Simulation summary

HgMn2GeO6 in No. 146 by M06-SX → calculated energy band gap 2.9 eV
Cu2MnSnS4 (copper manganese tin sulfide) in No. 42 by HISS → magnetic moment 0.0 μB/atom [observed: Cu2MnSnS4 (I-42m): saturation moment per atom = 0.5875 μB (in a saturating field, 1.4 K, vibrating-sample magnetometry)]
VPt2Se5Te in No. 156 by HISS → magnetic moment 0.2 μB/atom
Co-Pd-Ni compound Co2Pd4Ni3 in No. 12 by PET-OMat-S (machine-learned potential) (remark: without LO-TO splitting) → highest optical phonon frequency at Γ 250 cm⁻¹